Calculated properties

| Formula | Symmetry | System | Theory | Remark | Result | observed |
|---|---|---|---|---|---|---|
| rhombohedral cuprous hexafluoroantimonate (CuSbF6) | R-3 | - | r²SCAN | - | lattice constant a 5.292 Å; c lattice constant 14.20 Å | a = 5.304, c = 14.53 Å (single crystal, single-crystal XRD) |
| rhombohedral Cr2NbHf2C5 | R3m | - | PBEsol | - | lattice constant a 3.135 Å; c lattice constant 36.62 Å | - |
| skippenite (Bi2Se2Te) | - | Ag-on-Bi substitution, 1 in 14 | r2SCAN+D3(BJ) | - | lattice constant a 4.213 Å; c lattice constant 29.37 Å; average distance from the impurity site to the 6 nearest atoms 2.924 Å; volumetric strain based on volume per atom -2.973 % | - |
| Fr4HfTe4 | Fmm2 | - | HSE06 | - | lattice constant a 11.19 Å; b lattice parameter 11.19 Å; c lattice constant 15.59 Å; mass density 5.382 g/cm3; mean nearest-neighbor separation 3.282 Å; average distance between Hf and its 4 nearest neighbours 2.723 Å | - |
| monoclinic Co2Fe7Y3 | C2/m | Pt-on-Co substitution, 1 in 6 | PBEsol | - | lattice constant a 8.592 Å; b lattice parameter 4.961 Å; c lattice constant 8.631 Å; average distance from the impurity site to the 6 nearest atoms 2.524 Å; volumetric strain based on volume per atom 1.194 % | - |
| orthorhombic ScSbTe | Pnma | - | r²SCAN | - | lattice constant a 7.617 Å; b lattice parameter 4.099 Å; c lattice constant 9.851 Å; mass density 6.356 g/cm3; mean nearest-neighbor separation 2.988 Å; minimum distance between any two atoms 2.877 Å | - |
| SrGaSi | I41md | - | r²SCAN | - | lattice constant a 4.393 Å; c lattice constant 14.67 Å | - |
| tetragonal Ni3Pt2 | I4/mmm | Cu-on-Pt substitution, 1 in 10 | r²SCAN | - | lattice constant a 2.661 Å; c lattice constant 17.63 Å; average distance from the impurity site to the 12 nearest atoms 2.678 Å; volumetric strain based on volume per atom -1.034 % | - |
| monoclinic AlRu2Sc8 | Cm | Zr-on-Sc substitution (5-fold site), 1 in 24 | r²SCAN | - | lattice constant a 8.053 Å; b lattice parameter 14.73 Å; c lattice constant 4.848 Å; average distance from the impurity site to the 5 nearest atoms 3.019 Å; volumetric strain based on volume per atom -0.007 % | - |
| rhombohedral Pt3CoSe8 | R-3m | Pd-on-Pt substitution, 8.33% Pd | r2SCAN+rVV10 | - | lattice constant a 7.305 Å; c lattice constant 16.61 Å; average distance from the impurity site to the 6 nearest atoms 2.504 Å; volumetric strain based on volume per atom 0.164 % | - |
| tetragonal Al4PtSi | P4/mmm | Cu-on-Si substitution, 1 in 4 | r²SCAN | - | lattice constant a 4.185 Å; c lattice constant 5.875 Å; average distance from the impurity site to the 8 nearest atoms 2.499 Å; volumetric strain based on volume per atom -1.355 % | - |
| monoclinic ordered Cd0.5Hg0.5S0.5Se0.5 | Cm | - | PBEsol | - | lattice constant a 27.72 Å; b lattice parameter 4.229 Å; c lattice constant 7.317 Å | - |
| Co2NiTe6 | P-31m | - | r2SCAN+rVV10 | - | lattice constant a 6.569 Å; c lattice constant 5.445 Å; mass density 7.688 g/cm3; mean nearest-neighbor separation 2.538 Å; average layer spacing d_avg 5.445 Å | - |
| PbHfO3 | P-1 | N substituting for O (next to 3 Hf), 1 in 18 | r²SCAN | - | lattice constant a 4.018 Å; b lattice parameter 5.850 Å; c lattice constant 6.869 Å; average distance from the impurity site to the 3 nearest atoms 2.117 Å; volumetric strain based on volume per atom -0.787 % | - |
| orthorhombic Al2ZnAu2 | Pmmn | - | r²SCAN | - | lattice constant a 4.336 Å; b lattice parameter 4.346 Å; c lattice constant 9.129 Å; mass density 9.909 g/cm3; mean nearest-neighbor separation 2.614 Å; minimum distance between any two atoms 2.584 Å | - |
| BaPtBiO6 | P312 | S substituting for O, 1 in 18 | r²SCAN | - | lattice constant a 5.481 Å; c lattice constant 5.803 Å; average distance from the impurity site to the 2 nearest atoms 2.421 Å; volumetric strain based on volume per atom 2.106 % | - |
| monoclinic V2NiSe6 | C2/m | Ti-on-vanadium substitution, 1 in 6 | r2SCAN+D3(BJ) | - | lattice constant a 12.35 Å; b lattice parameter 3.239 Å; c lattice constant 10.10 Å; average distance from the impurity site to the 7 nearest atoms 2.581 Å; volumetric strain based on volume per atom 1.219 % | - |
| orthorhombic In5Rh6La | Cmmm | - | r²SCAN | - | lattice constant a 4.542 Å; b lattice parameter 13.67 Å; c lattice constant 6.754 Å | - |
| hexagonal Pt2B | P63/mmc | Ni-on-Pt substitution, 1 in 16 | r²SCAN | - | lattice constant a 2.913 Å; c lattice constant 10.28 Å; average distance from the impurity site to the 3 nearest atoms 2.077 Å; volumetric strain based on volume per atom -1.550 % | - |
| NiAs-type CuSn | - | vanadium-on-Sn substitution, 1 in 16 | r²SCAN | - | lattice constant a 4.125 Å; c lattice constant 4.997 Å; average distance from the impurity site to the 6 nearest atoms 2.699 Å; volumetric strain based on volume per atom -0.894 % | - |
| half-Heusler NiMgSb | - | Cd-on-Mg substitution, 6.25% Cd | r²SCAN | doubtful: the k-mesh, or the interpolation on it, may be too coarse | lattice constant a 6.043 Å; average distance from the impurity site to the 4 nearest atoms 2.618 Å; volumetric strain based on volume per atom 0.490 % | - |
| orthorhombic Ti2HfGeO8 | Pmm2 | Bi-on-Ge substitution, 1 in 4 | r²SCAN | - | lattice constant a 3.823 Å; b lattice parameter 3.813 Å; c lattice constant 10.09 Å; average distance from the impurity site to the 6 nearest atoms 2.195 Å; volumetric strain based on volume per atom 3.471 % | - |
| D019 InNi3 | - | - | PBEsol | - | lattice constant a 5.266 Å; c lattice constant 4.165 Å; mass density 9.659 g/cm3; mean nearest-neighbor separation 2.513 Å; minimum distance between any two atoms 2.473 Å | a = 5.332, c = 4.234 Å (γ, D0_19) |
| monoclinic Nb2ScMgN4 | P2/m | O-on-N substitution (next to 2 Mg, 3 Nb and 1 Sc), 1 in 16 | r²SCAN | doubtful: the cells may differ in a second way, such as a distortion that only some of them made, so their differences needn't come from the stated change | lattice constant a 5.360 Å; b lattice parameter 3.072 Å; c lattice constant 5.511 Å; average distance from the impurity site to the 6 nearest atoms 2.301 Å; volumetric strain based on volume per atom 0.733 % | - |